monoclinic PdAuAg2Sn6 intermetallic (P2), uniaxial strain ∥ [100]: +1.6%, transverse dimensions constant / r2SCAN meta-GGA / mean nearest-neighbour distance 2.783 angstrom / shortest Sn–neighbor distance in the first coordination shell 2.732 angstrom / maximum first-shell bond length around tin 3.503 angstrom
trigonal FeCo2Pd intermetallic (P3m1) / r2SCAN meta-GGA / mean atomic volume 12 Å³/atom
vacancy-ordered double perovskite rubidium hexachloroplatinate, ε_biax = -0.5% in the (001) plane / r2SCAN meta-GGA (remark: doubtful) / m_h* (harmonic average over directions) 2.720 mₑ
niggliite (PtSn) / AM05 / mean atomic volume 20 Å³/atom [measured: volume = 19.81 Å³/atom (diffraction)]